{"compound": "Sc3NiCu2", "space_group": "P4/mmm", "method": "optB88-vdW", "volume per atom [Å³/atom]": 17}
{"compound": "beryllium telluride", "space_group": "P-3m1, #164", "experiment": "BeTe (F-43m): highest zone-centre phonon = 461 cm⁻¹ (film, Raman scattering)", "method": "r²SCAN+D3(BJ)", "remark": "without LO-TO splitting", "top zone-centre optical mode [cm-1]": 479}
{"compound": "tetra-auricupride (AuCu)", "system": "uniaxial strain ε = -1.6% along [001]", "method": "PET-OMat-S (machine-learned potential)", "lowest optical phonon frequency at Γ (imaginary shown as negative) [cm-1]": 151.7}
{"compound": "Ta2Ag", "space_group": "P4/nmm, #129", "system": "constrained to the Ta2Pd lattice", "method": "r2SCAN meta-GGA", "theoretical band gap Eg [eV]": 0.0}